Calculations on spinel cobalt chromite with r²SCAN+U yield a volume per atom of 10.4 Å3/atom. As measured, it has a volume of 10.34 Å³/atom (diffraction).
With DFT (r2SCAN), we obtain for PdIn (space group Pm-3m) a volume per atom of 17.4 Å3/atom.
Calculations on GeS2 (space group I-42d) with DFT (r2SCAN) yield a volume per atom of 24.2 Å3/atom. In experiments on GeS2 (I-42d), the volume is 22.88 Å³/atom (diffraction).
Calculations on RbAg2NbS4 (space group I222) with DFT (r2SCAN) yield a volume per atom of 26.1 Å3/atom.
Calculations on BaY4Ga5 (space group Pmma) with r²SCAN+rVV10 yield a volume per atom of 25.9 Å3/atom.
Calculations on La3SbN (space group Cmcm) with DFT (r2SCAN) yield a volume per atom of 27.2 Å3/atom.
Calculations on ScMgPt2 (space group Fm-3m) with DFT (r2SCAN) yield a volume per atom of 16.6 Å3/atom.
Calculations on In(SeH)Se (space group Pna2_1) with r²SCANh yield a volume per atom of 25.2 Å3/atom.
With r²SCAN+U, we obtain for Ge2VO6 (space group Cmmm) a volume per atom of 9.5 Å3/atom.
With DFT (r2SCAN), we obtain for Ta2MoN3 (space group P-62m) a volume per atom of 10.6 Å3/atom.
With hybrid DFT (HSE06), we obtain for Ru2Se3S (space group P21) a volume per atom of 16.7 Å3/atom.
Calculations on Mg2ScSbN4 (space group P2/c) with r²SCAN+rVV10 yield a volume per atom of 10.9 Å3/atom.
Calculations on NdTaO4 (space group C2/c) with r²SCAN0 yield a volume per atom of 13.1 Å3/atom. As measured, it has a volume of 13.06 Å³/atom (diffraction).
Calculations on LiZn8GaSe2S8 (space group P2_1) with DFT (r2SCAN) yield a volume per atom of 20.2 Å3/atom.
With DFT (r2SCAN), we obtain for Mg4UON4 (space group I4/m) a volume per atom of 11.1 Å3/atom.
Calculations on Y7Cu16AuO32 (space group P1) with hybrid DFT (HSE06) yield a volume per atom of 11.0 Å3/atom.